DFT results

Crystal & Symmetry & System & Functional & Remark & Result & experiment \\
\hline
Hf$_{3}$S$_{4}$Se$_{2}$ & #164 & (0001) plane strained biaxially by +1.5% & LDA & - & calculated smallest direct gap 1.184 eV & - \\
Dion–Jacobson layered perovskite CsLaNb$_{2}$O$_{7}$ & - & - & SevenNet-l3i5 (machine-learned potential) & - & volume per atom 16.4 Å³ per atom & volume 15.49 Å³/atom (296 K, diffraction) \\
Mn2NH & R-3m & on the lattice of Mn2NF & PBE & - & D(E) averaged from about 0.2 eV below to about 0.2 eV above E$_{F}$ 0.738 states/eV per atom; mean carrier speed at the Fermi energy 2.229 10⁵ m/s; maximum site-projected spin moment 3.172 Bohr magnetons & - \\
SiC (silicon carbide) & #156 & - & PBEsol & - & elastic constant C$_{33}$ 536.2 GPa; elastic constant C$_{44}$ 120.0 GPa; ν$_{H}$ 0.184; longitudinal wave velocity of the polycrystalline aggregate 11.78 km/s; S-wave velocity of the polycrystalline material 7.329 km/s; elastic Debye temperature θ$_{D}$ 1093 K & SiC (3C, F-43m): Debye temperature 1200 K (300 K); SiC (P63mc): longitudinal speed of sound 12.03 km/s (ceramic, pressureless sintered Regular Hexoloy, residual porosity, density 3.152 g/cm3, ultrasonic); SiC (phase not stated): transverse speed of sound 7485 m/s (ceramic); SiC (α, P63mc): Poisson's ratio 0.168 \\
RbBi$_{2}$ & #227 & - & LDA & doubtful & D(E) averaged from about 0.2 eV below to about 0.2 eV above E$_{F}$ 0.646 states/eV per atom & - \\
ordered Ga$_{0.5}$Al$_{0.5}$Sb$_{0.5}$As$_{0.5}$ & #160 & - & MS2 & - & harmonic mean of the directional hole effective masses 0.151 mₑ & - \\
Mg7Hf & Fm-3m & - & MACE-MPA-0 (machine-learned potential) & - & E$_{form}$ 0.10 eV atom⁻¹ & - \\
In$_{3}$Al$_{3}$N$_{5}$P & #156 & (0001) plane strained biaxially by +2.4% & r2SCAN & - & volume per atom 14.6 Å³ per atom & - \\
Ta$_{3}$Al$_{5}$ & #47 & - & PET-OMAD-S (machine-learned potential) & - & bulk elastic modulus 143 GPa & - \\
ordered In$_{0.5}$Ga$_{0.5}$AlO$_{3}$ & #146 & uniaxially strained by -3% along [11$\bar{2}$0] & PBEsol & - & electron band mass 0.31 mₑ & - \\
HfNb2TiO8 & Pmm2 & - & PBEsol & - & E$_{form}$ -2.91 eV atom⁻¹ & - \\
ordered Mg$_{2}$Sn$_{0.5}$Si$_{0.5}$O$_{4}$ & #216 & - & PBE0 & - & calculated band gap E$_{g}$ 5.71 eV & - \\
ordered Mg$_{0.5}$Zn$_{0.5}$O & #156 & (0001) plane strained biaxially by +3.6% & HSE06@PBE & - & calculated band gap E$_{g}$ 3.29 eV & Mg0.5Zn0.5O (alloy): band gap 4.5 eV (film, metastable solid solution) \\
Sr$_{2}$Mn$_{3}$Au$_{6}$ & #15 & - & PBE & - & net magnetic moment μ 0.00 Bohr magnetons per atom & - \\
BiSbTe$_{3}$ & #160 & uniaxially strained by -0.75% along [1$\bar{1}$00] & PBE+D4 & - & energy difference ΔE with respect to the unstrained lattice 0.306 meV per atom; applied uniaxial stress (σ > 0 for tension) -0.386 GPa & - \\
Mn$_{4}$N (tetramanganese nitride) & #215 & - & PET-OMat-S (machine-learned potential) & - & elastic constant C$_{11}$ 180.8 GPa; elastic constant C$_{12}$ 196.0 GPa; elastic constant C$_{44}$ -58.85 GPa & - \\
SiGeO4 & F-43m & - & PBEsol & doubtful: two programs disagree under PBEsol & volume per atom 18.9 Å³ per atom & - \\
HfZrTiN$_{3}$ & #156 & - & PET-MAD-S 1.6 (machine-learned potential) & - & bulk elastic modulus 221 GPa & - \\
Hf3ZrTi2N6 & C2/m & - & LDA & - & D(E) averaged from about 0.4 eV below to about 0.4 eV above E$_{F}$ 0.386 states/eV per atom & - \\
ordered Sr$_{0.5}$Ca$_{0.5}$ZrO$_{3}$ & #99 & - & MACE-MPA-0+D3(BJ) (machine-learned potential) & - & E$_{form}$ -3.39 eV atom⁻¹ & - \\
MgCd$_{2}$Zn$_{3}$O$_{6}$ & #8 & - & r2SCAN & - & calculated band gap E$_{g}$ 0.92 eV & - \\
SbSI (antimony sulfide iodide) & #11 & -1.5% strain along [100], no Poisson relaxation & PBE+D3(BJ) & - & energy difference ΔE with respect to the unstrained lattice 0.892 meV per atom; applied uniaxial stress (σ > 0 for tension) -0.596 GPa & - \\
CoNiC2O6 & R-3 & - & PBE & - & volume per atom 9.4 Å³ per atom & - \\
MoSSe & #156 & - & GFN1-xTB (tight binding) & doubtful: it relaxed to a cell whose proportions differ from the given one's by over 8% & volume per atom 19.0 Å³ per atom & - \\